First-principles data

ZrNi3Ge2 (zirconium nickel germanide) (space group C2/m) / r²SCAN (remark: the magnetic order is undecided) / largest local moment 0.26 μB / net magnetization 0.00 T / abs(P(EF)) 0.00 % / FM stabilisation energy against the most favourable competing order -3 meV per magnetic atom
corundum-type V2O3 / r2SCAN+rVV10 (remark: the magnetic order is undecided) / largest local moment 1.35 μB / net magnetization 0.00 T / abs(P(EF)) 0.00 % [observed: ordered moment = 1.2 μB (for V)]
trirutile-type NiTa2O6 / r2SCAN+U / largest local moment 1.71 μB / net magnetization 0.00 T / FM stabilisation energy against the most favourable competing order -4 meV per magnetic atom [observed: ordered moment = 1.6 μB (for Ni, 1.5 K, neutron powder diffraction)]
SrMg24Zn4Ni3O32 (space group I4/mmm) / r2SCAN+U (remark: the magnetic order is undecided) / largest local moment 1.65 μB / net magnetization 0.04 T / FM stabilisation energy against the most favourable competing order -64 meV per magnetic atom
CrSCl (space group Pmmn) / r2SCAN+rVV10 (remark: the magnetic order is undecided) / largest local moment 2.76 μB / net magnetization 0.58 T / FM stabilisation energy against the most favourable competing order 0.0 meV per magnetic atom
FeVO4 (space group Cmcm) / r2SCAN+U / largest local moment 3.99 μB / net magnetization 0.00 T / FM stabilisation energy against the most favourable competing order -23 meV per magnetic atom [observed: FeVO4 (P-1): ordered moment = 4.51 μB (for Fe, the largest of three sites, along the ellipse's major axis, at 2 K, by neutron diffraction)]
spinel CoGa2O4 / r2SCAN+U / largest local moment 2.52 μB / net magnetization 0.00 T / FM stabilisation energy against the most favourable competing order -9 meV per magnetic atom
La5Ge3 (lanthanum germanide) (space group P63/mcm) / r²SCAN / largest local moment 0.15 μB / net magnetization 0.07 T / abs(P(EF)) 27 % / FM stabilisation energy against the most favourable competing order 5 meV per magnetic atom